DFT results

| formula | space group | case | experiment | theory | remark | result |
|---|---|---|---|---|---|---|
| NaAgO2 | C2/c | - | - | SevenNet-l3i5 (machine-learned potential) | - | mean atomic volume 16.1 Å³ per atom |
| In4GaPAs4 | R3m | - | - | PET-OMat-S (machine-learned potential) | - | C44 24.88 GPa; Poisson's ratio ν_H in the Hill approximation 0.274; Vickers hardness (empirical model) 4.219 GPa; isotropic aggregate V_P 4.181 km s⁻¹; v_t (polycrystal) 2.334 km s⁻¹; elastic Debye temperature θ_D 255.3 K |
| WMoPtAl9 | P312 | - | - | r2SCAN meta-GGA | - | mean atomic volume 15.1 Å³ per atom |
| MoPt | Pmma | - | - | DFT-LDA | - | density of states within about 0.2 eV of the Fermi energy 0.714 states/eV per atom; average Fermi velocity 3.829 10⁵ m/s |
| Cs3RbPd2Te4 | C2 | 1 GPa | - | r2SCAN meta-GGA | - | unit-cell parameter a 9.177 Å; cell length b 11.00 Å; lattice parameter c 8.105 Å; crystallographic density D_x 5.464 g/cm^3; mean NN distance 3.097 Å; minimum first-shell distance around Pd 2.656 Å |
| BeHgS2 | Pmn21 | - | - | HSE06 hybrid DFT | doubtful: it includes the strain energy of another functional's geometry | formation energy from the elements -0.62 eV per atom |
| ordered Mg0.5Zn0.5Pt3 | Fm-3m | - | - | WC | - | formation energy from the elements -0.46 eV per atom |
| SnO | Fm-3m | - | SnO (tetragonal, P4/nmm): density = 6.446 g/cm³ | r2SCAN meta-GGA | - | crystallographic density D_x 6.840 g/cm^3; mean NN distance 2.538 Å; unit-cell parameter a 5.076 Å; mean distance between the tin site and the 6 closest atoms 2.538 Å |
| B2Al2N3As | Pmm2 | - | - | DFT (PBEsol) | without LO-TO splitting | highest Γ-point phonon frequency 892 cm^-1 |
| BaZrO3 | R-3 | - | BaZrO3 (Pm-3m): volume = 14.73 Å³/atom (diffraction) | rigid-ion Morse (force field) | - | mean atomic volume 16.9 Å³ per atom |
| Ag2AcLaSe4 | P2/m | - | - | r2SCAN meta-GGA | - | mean atomic volume 27.0 Å³ per atom |
| Rb2MoOBr5 | I4mm | at the lattice parameters of Cs2MoOBr5 | - | DFT-LDA | - | maximum spin magnetic moment on a single atom 0.810 Bohr magnetons |
| CoZnSi | P21/m | - | - | r2SCAN meta-GGA | - | mean atomic volume 13.5 Å³ per atom |
| ordered Ba0.5Sr0.5Te | R-3m | - | - | RS-DDH | - | calculated smallest direct gap 3.282 eV |
| BaSnS2 | Pm | - | - | DFT (PBEsol) | - | electron effective mass m* 0.31 m₀ |
| MgCdSc8Zr2 | I4/mmm | +1.6% biaxial strain in the (110) plane, other dimensions held | - | r²SCAN+D3(BJ) | - | density of states within about 0.4 eV of the Fermi energy 1.338 states/eV per atom; strain energy 5.885 meV atom⁻¹; mean biaxial stress (tension positive) 2.352 GPa |
| Rb2Cd2H4ClF | I4/mmm | - | - | rVV10 | - | bulk modulus B_0 38 GPa |
| InNbO4 | C2/m | - | - | HSE06 hybrid DFT | - | calculated energy gap 5.05 eV |
| ZnScZr2 | P4mm | - | - | MACE-MPA-0 (machine-learned potential) | - | formation energy from the elements -0.16 eV per atom |
| Tl2Li3I5 | C2/m | - | - | r2SCAN meta-GGA | - | orientationally averaged effective hole mass (harmonic average) 0.668 m₀; maximum zone-centre vibrational frequency of the computational cell 308.7 cm^-1 |
| Sc2Au3Zn | P-3m1 | - | - | r2SCAN meta-GGA | - | formation energy from the elements -0.72 eV per atom |
| AlVO4 | F-43m | - | - | r2SCAN meta-GGA | - | electron effective mass m* 3.45 m₀ |
| LaMnNbO6 | P312 | - | - | PET-OMat-S (machine-learned potential) | without LO-TO splitting | highest Γ-point phonon frequency 697 cm^-1 |
| Hf2TaWC4 | I4/mmm | - | - | DFT-LDA | doubtful: it includes the strain energy of another functional's geometry | formation energy from the elements -0.65 eV per atom |
| PtCuZn4 | C2/m | - | - | DFT (PBEsol) | without LO-TO splitting | highest Γ-point phonon frequency 221 cm^-1 |
| Li2CaMgCl6 | R3 | - | - | r²SCAN+D3(BJ) | - | ⟨ε_∞⟩ 2.785; isotropically averaged refractive index n(λ → ∞) 1.669; birefringence (n_e − n_o) 0.000 |
| RbCdCl3 | P63/mmc | under biaxial strain of -1.5% in the (10-10) plane | - | HSE06 hybrid DFT | without LO-TO splitting | highest Γ-point phonon frequency 255 cm^-1 |
| Cs4AuCuAs2 | C2/m | 2 GPa | - | r2SCAN meta-GGA | - | unit-cell parameter a 7.683 Å; cell length b 10.89 Å; lattice parameter c 6.268 Å; crystallographic density D_x 5.967 g/cm^3; mean NN distance 2.975 Å; minimum first-shell distance around Cs 3.593 Å |
| AgAlS2 | C2/c | - | - | HSE06 hybrid DFT | doubtful: it relaxed to a cell whose proportions differ from the given one's by over 8% | lowest zone-centre optic mode frequency (negative when imaginary) -25.33 cm^-1 |
| SrAg2GeS2Se2 | C2 | - | - | HSE06 hybrid DFT | - | calculated energy gap 1.11 eV |
| Zr2TiAg3Zn3In3 | Cmm2 | - | - | SOGGA | - | mean atomic volume 17.6 Å³ per atom |
| BaSrIn2N2 | Imma | - | - | DFT (PBEsol) | - | lowest zone-centre optic mode frequency (negative when imaginary) 53.38 cm^-1 |